Experiment gives C5H4N2O2 (P21/m) at ambient pressure a volume of 10.17 Å³/atom (293 K, diffraction). r²SCAN+D3(BJ)-ATM predicts that C5H4N2O2 (P21/m) (at 4 GPa) has a volume of 8.2 Å³/atom.
PET-OMAD-S+D3(BJ) (machine-learned potential) gives HgI (I4/mmm, #139) (-3% (001) biaxial strain) (remark: doubtful: it relaxed to a cell whose proportions differ from the given one's by over 8%) a strain energy of 8.122 meV atom⁻¹ and a mean in-plane normal stress in the tension-positive convention of -1.428 GPa.
PET-OMAD-S (machine-learned potential) gives Hg3ZnSe2Te2 (Pmm2, #25) a volume of 29.9 Å³/atom.
GGA-PBEsol predicts that Fe4P5O13 (P-1) (remark: not the ground state; doubtful: the cells may be in different spin or electronic states, so their differences needn't come from the stated change) has a volume of 12.8 Å³/atom.
GGA-PBEsol predicts that LaYFe2CGe2 (Cm, #8) has a DOS near EF (about ±0.2 eV) of 0.532 states/eV per atom.
PET-MAD-S 1.6 (machine-learned potential) gives K4AuI2Cl (P-1) a lowest zone-centre optic mode frequency (negative when imaginary) of 25.63 cm^-1.
When unstrained CdSe (P63mc) is measured, the volume is 28.05 Å³/atom (diffraction). OFR2 gives sphalerite-type CdSe (uniaxial strain ε = +0.75% along [111]) a volume of 28.3 Å³/atom.
OFR2 gives BaPb2Ta2O8 (R3m, #160) a volume of 16.7 Å³/atom.
GGA-PBEsol predicts that AgCuAl2S4 (I-42m, #121) (at 10 GPa) has a me* of 0.24 m_0.
LDA gives AsInS2 (R3m, #160) (remark: doubtful: it relaxed to a cell whose proportions differ from the given one's by over 8%) a formation energy of -0.26 eV atom⁻¹.
HSE predicts that CoPt3Ni4 (Imm2, #44) (+2% (100) biaxial strain) (remark: doubtful: the cells may be in different spin or electronic states, so their differences needn't come from the stated change) has a DOS near EF (about ±0.2 eV) of 0.315 states/eV per atom, a spin polarization near EF of -30.49 % and a largest atomic spin magnetic moment of 2.338 Bohr magnetons.
r²SCAN predicts that SrAgSn (P-62m, #189) has a C33 of 81.84 GPa, a C44 of 29.52 GPa, a polycrystalline Poisson's ratio ν (Hill average) of 0.272, a longitudinal sound velocity vl (polycrystalline) of 3.525 km/s, a transverse elastic wave velocity in the polycrystal of 1.974 km/s and an elastic-constant Debye temperature TD of 218.4 K.
mBEEF predicts that MgZrPd2 (Cmmm, #65) ((100) in-plane biaxial strain of +4.5%, no out-of-plane cell relaxation) has a DOS near EF (about ±0.2 eV) of 0.640 states/eV per atom.
r²SCAN predicts that Na2UF6 (Immm) has a total magnetic moment per atom of 0.22 μ_B/atom.
vdW-DF3-opt2 gives La2SbTe (Cmme, #67) a formation energy of -1.49 eV atom⁻¹.
r²SCAN predicts that Mn8Ge (I4/mmm) (remark: doubtful: it includes the strain energy of another functional's geometry) has a formation energy of 0.43 eV atom⁻¹.
rMS-RPBEl gives Lu3ScSb4 (Pm-3m, #221) (uniaxial strain ε = -3% along [111]) a R(589 nm) of 44.00 %, a real part of the complex refractive index at 589 nm of 3.681, a real part of the complex refractive index at 193 nm of 1.488 and a 193 nm extinction coefficient of 2.078.
r²SCAN+rVV10 gives GePb8C3 (P3m1, #156) a DOS near EF (about ±0.4 eV) of 0.407 states/eV per atom.
MACE-MPA-0 (machine-learned potential) gives TaPd6Sb (P4/mmm, #123) a B0 of 152 GPa.
HSE gives Ba6NiAu (P-31c, #163) a B0 of 13 GPa.
r²SCAN gives ScCu2Al3 (P6/mmm) a volume of 15.6 Å³/atom.
MS-PBEl predicts that Ag5CoSn2 (R3m, #160) has a calculated VBM–CBM gap of 0.00 eV.
GGA-PBEsol predicts that TiWCo5Pt (Pmm2) has a DOS near EF (about ±0.2 eV) of 0.891 states/eV per atom, a GH of 157.6 GPa, a polycrystalline Young's modulus (Hill) of 396.7 GPa, a polycrystalline Poisson's ratio ν (Hill average) of 0.259, a longitudinal sound velocity vl (polycrystalline) of 6.160 km/s and a transverse elastic wave velocity in the polycrystal of 3.515 km/s.
HSE gives Sr6SnO8 (Fm-3m, #225) a volume of 17.4 Å³/atom.